| formula | symmetry | system | theory | remark | top zone-centre optical mode [cm⁻¹] | measured |
|---|---|---|---|---|---|---|
| NiAs-type BaO | P63/mmc | +2% biaxial strain in the (10-10) plane | AM05 | without LO-TO splitting | 413 | unstrained BaO (Fm-3m): highest zone-centre phonon = 146 cm⁻¹ (infrared TO mode) |
| orthorhombic TeSe₃O₈ | Ama2 | - | rVV10 | without LO-TO splitting | 834 | - |
| monoclinic InGaAsSb | P2₁/m | on the lattice of InGaPSb | HSE | without LO-TO splitting | 234 | - |
| Au3Zn2Al | Cmmm | at 2.5 GPa | HSE | without LO-TO splitting | 258 | - |
| hexagonal Co₃Si | P6₃/mmc | +3% biaxial strain in the (10-10) plane | GFN1-xTB (tight binding) | without LO-TO splitting | 391 | - |
| tetragonal ScAlN₂ | P4/mmm | +1.6% biaxial strain in the (001) plane, other dimensions held | PET-MAD-S 1.6 (machine-learned potential) | without LO-TO splitting | 637 | - |
| cubic Ca₂ZnGa | Fm3̄m | on the lattice of Ca2AuGa | PET-OMat-S (machine-learned potential) | without LO-TO splitting | 190 | - |
| PbCoCu2O4 | P4/mmm | - | CHGNet 0.3.0 (machine-learned potential) | without LO-TO splitting | 525 | - |
| tetragonal CsRbSr₂P₂ | P4mm | on the lattice of CsRbSr2As2 | GGA-PBEsol | without LO-TO splitting | 182 | - |
| monoclinic Rb₂AcYSe₄ | P2/m | - | SevenNet-l3i5 (machine-learned potential) | without LO-TO splitting | 156 | - |
| tetragonal Sc₄SiSe₃ | I4/mmm | - | PET-OMAD-S (machine-learned potential) | without LO-TO splitting | 367 | - |
| trigonal Si₅C | P3m1 | +1.6% biaxial strain in the (0001) plane | HSE | without LO-TO splitting | 754 | - |